First-principles data

B3LYP gives BiSbTeSe2 [R3m] (remark: it relaxed far from the starting structure) a calculated band gap of 1.52 eV. In experiments on BiSbTeSe2 (alloy, R-3m), the band gap is 0.26 eV (5 K, onset of infrared transmittance).